Computed values

SevenNet-l3i5 (machine-learned potential) run on Cu3PtNi in Imm2 finished: volume per atom = 12.5 Å3/atom
PBEsol run on Li2TlCsBr4 in I-42m finished: calculated E_g^dir = 3.675 eV
r2SCAN run on Cd3SSe2 in P3m1 finished: directionally averaged hole effective mass (harmonic mean) = 0.334 m₀
mBEEF run on HfZr2TiN4 in C2 (remark: doubtful: it includes the strain energy of another functional's geometry) finished: relative energy vs. Pmmm ordering = -8.115 meV atom⁻¹
TM run on ScNaS2 in P63/mmc finished: volume per atom = 20.0 Å3/atom
PET-OMAD-S+D3(BJ) (machine-learned potential) run on CBrN in P4/nmm (remark: without LO-TO splitting) finished: highest-frequency Γ mode without LO–TO splitting = 2207 cm⁻¹; vs measured: CBrN (Pmmn): highest zone-centre phonon = 2190 cm⁻¹ (polycrystal, 78 K, Raman)
MACE-MPA-0 (machine-learned potential) run on hexagonal close-packed Ru finished: modulus of rigidity (Hill average) = 215.4 GPa, E_Hill = 537.5 GPa, ΔE vs. FCC = -116.2 meV atom⁻¹, ν (Hill average) = 0.248, longitudinal sound velocity v_l (polycrystalline) = 7.285 km/s, speed of sound (shear waves, polycrystal) = 4.218 km/s; vs measured: shear modulus = 170 GPa (hcp, 298 K, annealed), Young's modulus = 414 GPa (static), Poisson's ratio = 0.25 (hcp), longitudinal speed of sound = 6530 m/s, or 6.53 km/s, transverse speed of sound = 3740 m/s (hcp)
LDA run on CoCuBi in F-43m (remark: doubtful) finished: volume per atom = 17.2 Å3/atom
r2SCAN+rVV10 run on WSe2 in P-6m2, (0001) plane strained biaxially by +1.5% finished: volume per atom = 21.8 Å3/atom; vs measured: unstrained WSe2 (P63/mmc): volume = 20.15 Å³/atom (diffraction)
LDA run on Al4NP2As in Pm (remark: doubtful: it includes the strain energy of another functional's geometry) finished: ΔE_f = -0.66 eV atom⁻¹
HSE12s run on Au2CaBaAs2 in P-3m1 finished: calculated bandgap energy = 0.00 eV
r2SCAN run on SnCdPbTe3 in P3m1, (0001) plane strained biaxially by +2.4% finished: E(ε) − E(0) = 7.198 meV atom⁻¹, average in-plane stress (σ_xx + σ_yy)/2 (tensile > 0) = 1.506 GPa
rev-vdW-DF2 run on B2NP in Pmma finished: modulus of rigidity (Hill average) = 62.81 GPa, E_Hill = 154.1 GPa, ν (Hill average) = 0.227
PBEsol run on TlSnAgS3 in Cmcm finished: reflectance R at λ = 589 nm = 45.35 %, n(589 nm) = 4.483, 589 nm extinction coefficient = 1.659, n(193 nm) = 1.366, 193 nm extinction coefficient = 1.950
r2SCAN+D3(BJ) run on W3S2Se4 in P3m1, +1.5% uniaxial strain along [11-20], other dimensions held finished: calculated bandgap energy = 0.59 eV
MS1 run on Sn3ZnBa in I4mm (remark: doubtful: it includes the strain energy of another functional's geometry) finished: ΔE_f = -0.43 eV atom⁻¹
r2SCAN+D4 run on Ga3PAs2 in Immm finished: density of electronic states g(E) within roughly 0.2 eV on either side of the Fermi level = 0.488 states/eV per atom
PET-OMat-S (machine-learned potential) run on NbCu3Se4 in I-42m finished: bulk elastic modulus = 64 GPa
B3LYP run on BiScO3 in R3m finished: calculated bandgap energy = 2.56 eV
r2SCAN run on WMo2Nb3C2N4 in Cm finished: density of electronic states g(E) within roughly 0.4 eV on either side of the Fermi level = 0.292 states/eV per atom
HSE06 run on FePdO2 in R-3m, fixed PdCoO2 cell (remark: doubtful: the run may have ended in a false, metastable or unconverged electronic or spin state) finished: net magnetic moment μ = 0.21 μB/atom
r2SCAN run on RuAl2 in I4/mmm, +2% uniaxial strain along [110] finished: a-axis lattice constant = 3.150 Å, cell parameter along the c axis = 8.382 Å, D_calc = 6.191 g/cm3, mean NN distance = 2.579 Å, minimum first-shell distance around Ru = 2.579 Å, largest Ru–ligand distance in the first coordination shell = 3.150 Å; vs measured: unstrained RuAl2 (Fddd): density = 6.206 g/cm³ (X-ray)
SevenNet-l3i5 (machine-learned potential) run on Ru4GaGe3 in R3 finished: volume per atom = 14.7 Å3/atom
PET-OMat-S (machine-learned potential) run on Pt7Ge in Fm-3m, +1% uniaxial strain along [110] finished: E(ε) − E(0) = 0.475 meV atom⁻¹, uniaxial tensile stress (negative in compression) = 0.872 GPa